Computed values

| Crystal | Symmetry | Method | Calculated minimum vertical band gap [eV] | experiment |
|---|---|---|---|---|
| vacancy-ordered double perovskite Cs2SnCl6 | Fm-3m | GGA-PBEsol | 2.607 | optical gap = 4.4 eV (cubic vacancy-ordered perovskite, powder, optical absorption) |